First-principles data

Formula	Space group	Case	Theory	Remark	Calculated band gap [eV]	expt.
Au2GeBi2	P-1	(010) surface, 6.0 Å slab	HSE06	-	0.00	-
copper(II) sulfate	P-42c	(101) surface, 3.9 Å slab	HSEsol	-	2.99	-
Ga2Al5N7	C2/m	(100) surface, 9.1 Å slab	HSE12s	doubtful: the cells may differ in a second way, such as a distortion that only some of them made, so their differences needn't come from the stated change	3.20	-
Hg3InGa2Te3I3	P31m	-	SCAN+rVV10	-	1.04	-
VPd2Au	R3m	(11-20) surface, 4.1 Å slab	HSE06	-	0.00	-
SrTiN2	-	(100) film, about 10 Å thick, with Ge for the outermost Ti	HISS+SOC	-	2.28	-
EuCdSn	P63mc	(10-10) surface, 8.5 Å slab	HISS	-	0.00	-
Hf2TaSi2	P4/mbm	(100) surface, 16.9 Å film	r2SCAN	-	0.00	-
Zn5S2SeTe2	R3m	(11-20) surface, 8.1 Å film	N12	-	2.02	-
ordered W0.5Mo0.5	-	film, in (100) orientation,, ≈8-Å-thick layer	HSE06	-	0.00	-
La3IrPt2	C2/m	(100) surface, 20.6 Å film	HSE06	-	0.00	-
Al3B2P4As	Cm	(010) surface, 7.1 Å slab	HISS+SOC	-	1.92	-
YSc2Sb3	I4/mmm	(100) surface, 6.3 Å slab	PBEsol	-	0.00	-
Cs2BaSn2S4	C2/m	(010) surface, 8.3 Å slab	PBEsol	-	1.46	-
CsAlSe2	Ama2	(110) surface, 13.8 Å slab	HSE06	-	3.27	-
Ti3W	Cmcm	-	HSE06	-	0.00	-
SrIrGe3	I4mm	(100) surface, 11.1 Å slab	HSE06	-	0.00	-
MgZn3Se2Te2	Cmm2	-	PBEsol	-	1.03	-
La2Rh2Au	P4/mbm	-	PBEsol+DMFT	-	0.00	-
Ca2Y4AlGaO2	I4/mmm	-	PBEsol	-	0.00	-
ThRuSi3	I4mm	(100) surface, 4.2 Å slab	HSE06	-	0.00	-
TiCu8	I4/mmm	-	OFR2	-	0.00	-
MnSnSb2O8	Cmmm	-	HSE06	not the ground state; doubtful	0.32	-
Pd6Cu2Ge	P-62m	(10-10) surface, 18.8 Å slab	HSE06	-	0.00	-
SrHN	Cmcm	(001) surface, 16.3 Å film	PBEsol	-	1.26	-
AuAgCuIn	P3m1	(11-20) surface, 4.5 Å slab	PBEsol	-	0.00	-
Hf2MoRu	P4/mmm	(110) surface, 11.4 Å slab	PBEsol	-	0.00	-
AgGaP2S6	C2	two-dimensional structure, 2-layer	HSE06+D3	-	2.34	-
Ba4PoI4	C2/m	(110) surface, 9.2 Å slab	rev-vdW-DF2	-	0.15	-
Nb2Cu	I4/mcm	(100) surface, 12.5 Å slab	HSE06	-	0.00	-
Nb2Sn3S7Se3	Cm	-	HSE06+D3(BJ)	-	0.35	-
tungsten phosphide	P-6m2	-	WC	-	0.00	WP (Pnma): band gap = 0 eV (a metal, no gap)